* NiAu2As2 (P4/mmm): r2SCAN+rVV10 volume 17.2 Å³ per atom
* AlGe3N5 (Pmn2_1, #31): r²SCAN volume 11.8 Å³ per atom
* BiNbSe4 (P-1): r2SCAN+rVV10 volume 26.9 Å³ per atom
* ZnMn6O7 (R3, #146): r2SCAN+U volume 13.0 Å³ per atom
* Zr9C (Cmcm, #63): r²SCAN volume 21.5 Å³ per atom
* LiFeP2O7 (P21/m): r2SCAN+U volume 9.8 Å³ per atom [observed: LiFeP2O7 (P21): volume = 11.51 Å³/atom (diffraction)]
* Zr2Zn2Sn (Fdd2, #43): r²SCAN volume 19.1 Å³ per atom
* ScRhIr5SnB (Imm2, #44): r²SCAN volume 14.4 Å³ per atom
* BaFe2GeSe6 (P4/ncc, #130): r²SCAN volume 29.7 Å³ per atom
* InAlSn3N4 (P3m1, #156): r2SCAN+rVV10 volume 16.5 Å³ per atom
* Mn7Ir5 (Pmmm, #47): r²SCAN volume 13.8 Å³ per atom
* LaVAl2 (Pmmn): r²SCAN volume 22.2 Å³ per atom
* NbGa3B2 (Pmm2): r²SCAN volume 14.6 Å³ per atom
* CoAgSnGe2 (P2_1, #4): r²SCAN volume 20.1 Å³ per atom
* ZnMn2SiS5 (C222, #21): r2SCAN+rVV10 volume 20.8 Å³ per atom
* CuGaSnGeAs4 (I-4, #82): r²SCAN volume 23.5 Å³ per atom